Computed values

| compound | symmetry | case | method | remark | net magnetization [μB/atom] | observed |
|---|---|---|---|---|---|---|
| NaY2FeO6 | R-3 | ε_[0001] = -1.5%, uniaxial | LDA | - | 0.30 | - |
| VFeP2S6 | C2 | - | LDA | - | 0.10 | - |
| Mg2Mn5GeC2 | P4/mbm | - | PBE | - | 0.85 | - |
| KV2InF10 | Pmma | - | PBE+U | - | 0.00 | - |
| CdNiO2 | P3m1 | same cell size and shape as CdZnO2 | PBE | - | 0.51 | - |
| Sr2LaRuO6 | R-3 | +3% (11-20) biaxial strain | LAK | - | 0.30 | - |
| Ni | Fm-3m | - | r2SCAN | - | 0.76 | saturation moment per atom = 0.6 μB (bulk value) |
| LaGdV2O6 | P4/mmm | - | HSEsol | not the ground state; doubtful | 1.10 | - |
| LiCrTiO4 | Imma | - | PBEsol | - | 0.00 | - |
| L12 Ni3Fe | - | - | PBE | - | 1.18 | saturation moment per atom = 1.22 μB (single crystal, 300 K, atomically ordered, volume magnetization) |
| MnIrSi | Pnma | same cell size and shape as MnCoSi | PBEsol | - | 0.74 | - |
| Pb4Mn4PAs3 | Pmm2 | same cell size and shape as Na4Mn4PAs3 | PBEsol | - | 0.03 | - |
| ThCo3 | R-3m | +0.5% (0001) biaxial strain | optB88-vdW | - | 0.10 | - |
| SrLa3VO8 | Cmcm | - | PBE+U | - | 0.00 | - |
| Nb2Ni3Ag | R-3m | - | MS2 | - | 0.55 | - |
| NaFeO2 | C2/m | ε_[001] = -1%, uniaxial | PBEsol | - | 0.00 | unstrained NaFeO2 (R-3m): saturation moment per atom = 1.25 μB (in a saturating field, pulsed-field magnetization to 25 T) |
| Fe4Co2PtNi | C2/m | -1% biaxial strain in the (001) plane | PBE | - | 1.84 | - |
| Mn3PtNi8 | P4/mmm | +2.4% biaxial strain in the (001) plane | PBE | - | 1.24 | - |
| SrEuMg4Sb4 | P2/m | - | PBEsol+U | - | 0.70 | - |
| KMgNiO6I | P312 | +1.2% biaxial strain in the (0001) plane | PBEsol | - | 0.20 | - |
| LaNdH6 | R-3m | -2% uniaxial strain along [11-20] | PBE | - | 0.39 | - |
| MnFe2Ga | I4/mmm | +2.25% (001) biaxial strain | WC | - | 0.00 | - |
| LaAgCoGe2 | I-4m2 | same cell size and shape as LaCuCoGe2 | PBEsol | - | 0.23 | - |
| 2H-BaMnO3 | P63/mmc | magnetic moments reversed on every other (0001) plane | WC | - | 0.00 | - |
| Ba2ZrRuO6 | P4/mmm | - | PBEsol | not the ground state; doubtful | 0.07 | - |
| Mo4GaTe8 | F-43m | +2% (001) biaxial strain | PBE | - | 0.07 | - |
| Au2CoAl | P3m1 | at a pressure of 2.5 GPa | PBEsol | - | 0.27 | - |
| CsVF5 | Pmc21 | - | r2SCAN | - | 0.00 | - |
| Co2Cu | I4/mcm | - | LDA | - | 1.06 | - |
| EuPdTl | Pnma | - | PBE+U | - | 2.37 | - |
| MoFe | P4/mmm | - | LDA | - | 0.88 | - |
| rutile FeF2 | P42/mnm | +2% (001) biaxial strain | rSCAN | - | 0.00 | FeF2 (amorphous): saturation moment per atom = 1.3 μB (film, approximate; saturated at high field, below 21 K, magnetization) |